r²SCAN run on MgZrF6 (magnesium zirconium fluoride) [Cmcm, no. 63] finished: minimum directional electron effective mass = 11.17 m₀, conduction-band density of states effective mass = 13.78 m₀, energy separation to the next conduction band at the CBM = 0.08 eV, closest approach in energy of the next band to the lowest conduction band in the vicinity of the CBM = 0.00 eV, energy separation between the CBM and the opposite-spin conduction band edge = 0.00 eV, hole effective mass in the lightest direction = 4.14 m₀
PBE run on intermetallic LuCuSn [P63mc, no. 186] finished: average volume per atom = 20.9 Å3/atom
r2SCAN+rVV10 run on Ti3Te4 (titanium telluride) [R-3m, no. 166] finished: net spin moment = 0.00 μB/atom
r2SCAN+rVV10 run on CdPO3 [R-3] finished: calculated bandgap energy = 1.66 eV
PBE run on CrSCl [F-43m, no. 216] finished: average volume per atom = 21.0 Å3/atom
r2SCAN+rVV10 run on BaZn2Si2 [I4/mmm] finished: density = 5.34 g/cm³, energy above the lowest-energy combination of other phases = -21 meV atom⁻¹, energy of cohesion = 3.42 eV atom⁻¹, DOS at the Fermi level = 0.16 per eV per atom
r2SCAN+rVV10 run on AgAuSe2 (silver gold selenide) [C2/m, no. 12] finished: formation enthalpy = -0.11 eV atom⁻¹
r²SCAN run on Ni2RhTiO6 (nickel rhodium titanium oxide) [R3, no. 146] finished: maximum local magnetic moment = 1.47 Bohr magnetons, saturation magnetic polarisation Js = 0.35 T, magnitude of the spin polarization at the Fermi level = 100 %, energy change from FM to the most stable non-FM ordering = 37 meV per magnetic atom
HSE06 run on LiAlSiO4 [Pc, no. 7] finished: net spin moment = 0.00 μB/atom
PBE run on K3Tl3Cr2Se6 (potassium thallium chromium selenide) [P-62m, no. 189] finished: net spin moment = 0.00 μB/atom
r2SCAN+rVV10 run on TiNBr [Pca21, no. 29] finished: density = 3.43 g/cm³, energy above the lowest-energy combination of other phases = 156 meV atom⁻¹, energy of cohesion = 5.22 eV atom⁻¹
r²SCAN run on intermetallic ReTc3 [P63/mmc, no. 194] finished: bulk modulus K = 336 GPa
HSE06 run on TiO2 (titanium oxide) [P6222, no. 180] finished: calculated bandgap energy = 5.12 eV; vs expt.: TiO2 (phase not stated): band gap = 3.2 eV (pure)
r²SCAN run on ScPtAs [Pnma] finished: average volume per atom = 17.1 Å3/atom
r²SCAN run on CaTi2O5 (calcium titanium oxide) [Cmcm, no. 63] finished: net spin moment = 0.00 μB/atom
the filling of voids (a learned potential's choice of filling) run on FeNb2O6 (iron niobium oxide) [P1, no. 1], element: Li finished: number of Li atoms inserted per formula unit = 1
r²SCAN run on YbNiH3 (ytterbium nickel hydride) [Pm-3m, no. 221] finished: formation enthalpy = -0.55 eV atom⁻¹
LDA run on scheelite-type NaIO4 [I41/a, no. 88], compare: mixture finished: volume V calculated within the local density approximation (LDA) = 12.83 Å3/atom, E_form calculated within the LDA = -0.866 eV atom⁻¹; vs expt.: volume = 14.18 Å³/atom (diffraction), formation enthalpy = -429.28 kJ/mol (298 K)
r²SCAN run on YAsOSe2 [C2/c, no. 15] finished: density = 5.09 g/cm³, energy above the lowest-energy combination of other phases = 4 meV atom⁻¹, energy of cohesion = 4.75 eV atom⁻¹
r²SCAN run on BaSr2As2 [I-42d] finished: net spin moment = 0.00 μB/atom
r2SCAN+U run on GeVO4 [I41md, no. 109], element: Li finished: average binding energy Eb of Li in the voids of the host lattice = 2.27 eV atom⁻¹, average lithium insertion voltage = 2.27 V, ΔV/V0 on Li insertion = 21.9 %, E_hull of the Li-filled phase (that phase excluded from the hull) = 46 meV atom⁻¹
r²SCAN run on intermetallic CaGdIn2 [P4/mmm, no. 123] finished: maximum local magnetic moment = 7.35 Bohr magnetons, saturation magnetic polarisation Js = 0.00 T, magnitude of the spin polarization at the Fermi level = 0.0 %, energy change from FM to the most stable non-FM ordering = -46 meV per magnetic atom
PBE run on K2ZrF6 (potassium zirconium fluoride) [C2/c, no. 15] finished: density = 3.42 g/cm³, energy above the lowest-energy combination of other phases = 13 meV atom⁻¹, energy of cohesion = 5.05 eV atom⁻¹; vs expt.: density = 3.48 g/cm³ (monoclinic, 293 K)
r2SCAN+rVV10 run on PtF2 (platinum fluoride) [Immm, no. 71] finished: density = 10.29 g/cm³, energy above the lowest-energy combination of other phases = 144 meV atom⁻¹, energy of cohesion = 3.70 eV atom⁻¹, DOS at the Fermi level = 0.20 per eV per atom
r²SCAN run on BaPd2As2 (barium palladium arsenide) [C2/m, no. 12] finished: average volume per atom = 21.4 Å3/atom
r²SCAN run on CaRu2P2 (calcium ruthenium phosphide) [I4/mmm, no. 139] finished: formation enthalpy = -1.03 eV atom⁻¹
the RPA on the volume (on PBEsol's orbitals) run on Na2CrO4 (sodium chromium oxide) [Cmcm, no. 63] finished: V0 (RPA) = 13.84 Å3/atom; vs expt.: volume = 13.84 Å³/atom (diffraction)
r2SCAN+rVV10 run on Ba3ThSe7 (barium thorium selenide) [Imm2, no. 44] finished: bulk modulus K = 44 GPa
r2SCAN+rVV10 run on P2O5 [Fdd2] finished: bulk modulus K = 50 GPa; vs expt.: P2O5 (amorphous): bulk modulus = 25.3 GPa
r²SCAN run on WTeO6 [P21/c, no. 14] finished: net spin moment = 0.00 μB/atom
DD-RSH-CAM with spin-orbit coupling run on Ca2PbCl6 (calcium lead chloride) [Immm, no. 71] finished: calculated bandgap energy = 5.86 eV
PBE run on VWB3 (vanadium tungsten boride) [Cmcm, no. 63] finished: shear modulus = 210 GPa, Young modulus = 513 GPa